First-principles data

When the (11-20) surface of theta-TaN (P-6m2) (8.8 Å film) is calculated with PET-OMAD-S (machine-learned potential), the γ_surf is 3.04 J/m2.
When Al substituting for Ge in Ba2ZnGe2O7 (P-421m) (1 in 4) is calculated with MACE-MPA-0+D3(BJ) (machine-learned potential), the substitutional energy is -1.52 eV.
We ran DFT-PBEsol on As2BeGe(11-20) surface (R3m) (d_slab = 3.9 Å) and found that its VBM depth below vacuum is 5.41 eV.
We ran DFT-PBEsol on ordered Ta0.5Nb0.5 (Pm-3m) and found that its mean density of states in a window of roughly ±0.2 eV centred on E_F is 1.447 states/eV per atom, its ⟨v_F⟩ is 5.434 10⁵ m/s, its Voigt–Reuss–Hill shear modulus is 53.28 GPa, its aggregate Young's modulus Y (VRH) is 146.5 GPa, its C11 is 274.2 GPa and its C12 is 155.3 GPa.
When substitutional phosphorus on the sulfur site in LaRbS2 (R-3m) (site fraction 1/14) is calculated with DFT-r2SCAN, the net μ_spin per cell is 1 μB.
We ran DFT-PBEsol on Fe substituting for Ir in IrCoSi4 (R-3m) (1 in 4) and found that its mean density of states in a window of roughly ±0.4 eV centred on E_F is 0.380 states/eV per atom.
When the (0001) surface of ReFe3 (P63/mmc) (4.0 Å film) is calculated with DFT-r2SCAN (remark: doubtful), the net spin moment is 1.22 μB/atom.
When Co3Ru (Pm-3m) is calculated with AM05, the mean density of states in a window of roughly ±0.4 eV centred on E_F is 1.722 states/eV per atom, the spin polarization near the Fermi level is 1.93 % and the largest single-site spin moment (m_max) is 0.881 μB.
When a (100) thin film of BaGeMg (roughly 12 angstroms thick) is calculated with DFT-PBE, the work function is 2.94 eV.
We ran DFT (LDA) on MgSc (C2/m) (remark: doubtful: it includes the strain energy of another functional's geometry) and found that its enthalpy of formation is 0.02 eV/atom.
We ran r²SCAN+D3(BJ)-ATM on AlCu2GaO4(11-20) surface (P-3m1) (d_slab = 4.4 Å) and found that its VBM depth below vacuum is 4.64 eV.
When A15 SiV3 is calculated with DFT-PBEsol, the mean atomic volume is 12.6 Å^3/atom. In the lab, SiV3 (Pm-3n) shows a volume of 13.03 Å³/atom (diffraction).
We ran DFT-PBE on FeMnNi (P3m1) (remark: doubtful: it includes the strain energy of another functional's geometry) and found that its enthalpy of formation is 0.09 eV/atom.
We ran AM05 on substitutional zinc on the germanium site in Ge2Ta (P6222) (with 5.56% zinc) and found that its mean density of states in a window of roughly ±0.4 eV centred on E_F is 0.300 states/eV per atom.
When a neutral platinum vacancy (next to 6 Ga and 7 Pt) in Ga3Pt5 (Cmmm) (32-atom supercell, Ga-rich conditions) is calculated with DFT-PBEsol, the defect formation energy is 0.09 eV.
We ran PBE+D3(BJ) on Nb3Se5S (Cm) and found that its density is 6.330 g/cm3, its nearest-neighbor distance averaged over all atoms is 2.533 Å, its cell length a is 5.891 Å, its b-axis length is 10.20 Å, its c-axis length is 6.459 Å and its lattice parameter β (conventional cell) is 107.5 degrees.